Calculated properties

- HfZr2N (space group C2), -1% uniaxial strain along [100]: DFT-PBEsol volume 17 Å³/atom
- ZrO2 (space group R-3m): HSE06+D3(BJ) calculated smallest direct gap 5.794 eV; vs observed: ZrO2 (monoclinic, P21/c): smallest direct gap 5.3 eV (electron energy loss spectroscopy)
- 2H-vanadium(IV) selenide: r2SCAN+D3(BJ)+SOC net moment 0.3 μB/atom
- TiNb3B4 (space group Cm): DFT-r2SCAN lattice constant a 6.570 Å, lattice constant b 6.268 Å, lattice constant c 4.653 Å, density 6.850 g/cm³, mean distance to the nearest neighbour 2.124 Å, β of the conventional cell 110.7 °
- tetragonal WBaS4 (space group No. 141): DFT-HSE06 calculated smallest direct gap 2.375 eV, hole mass (harmonic mean over directions) 2.259 m_e, elastic constant C11 38.54 GPa, elastic constant C12 5.00 GPa, elastic constant C13 13.91 GPa, elastic constant C33 79.49 GPa
- monoclinic PtBi3In6 (space group No. 8): DFT-PBEsol (remark: doubtful: the cell and its end members may not have kept one structure) energy of mixing from In3Bi2 and In3Pt2 in the P-3m1 structure 16.72 meV/atom
- rhombohedral AlNaSe2 (space group No. 166): PBEsol on HSE06 bands + spin-orbit coupling electron mobility at 300 K (mean over directions) 97.73 cm²/(V s), electron mobility at 300 K (in the basal plane) 115.5 cm²/(V s), electron mobility at 300 K (along c) 62.11 cm²/(V s)
- rhombohedral SnCaNa2Br6 (space group No. 146): DFT-PBEsol static permittivity 10